gamma′-tetracobalt nitride
functional: MACE-MPA-0 (machine-learned potential)
volume: 10.1 Å³ per atom

LuMoN3 (Cmcm, No. 63), at the lattice parameters of BiMoN3
functional: r2SCAN
remark: without LO-TO splitting
top optical phonon: 881 cm⁻¹

AgInSnS4 (I-4, No. 82)
functional: TASK
hole mass (harmonic mean over directions): 0.926 m_e

Rb2AuAgSe2 (C2/m, No. 12)
functional: r2SCAN
volume: 36.1 Å³ per atom

Si2C3 (I-4m2, No. 119), pressurized to 5 GPa
functional: r2SCAN
lattice constant a: 2.952 Å
lattice constant c: 21.19 Å
density: 3.317 g/cm³
mean distance to the nearest neighbour: 1.804 Å
shortest distance from Si to its first shell of neighbours: 1.841 Å
longest distance from Si to its first shell of neighbours: 1.847 Å

Mg3CdTe4 (P-43m, No. 215)
functional: SCAN
computed smallest direct gap: 2.287 eV
experimental value: Mg3CdTe4 (alloy, F-43m): band gap = 2.8 eV (film)

HfTaW2Mo4 (P4/mmm)
functional: AM05
volume: 16.0 Å³ per atom

Ti2Pt2GeSi (P-4m2, No. 115), -1.2% (001) biaxial strain
functional: r2SCAN
volume: 17.0 Å³ per atom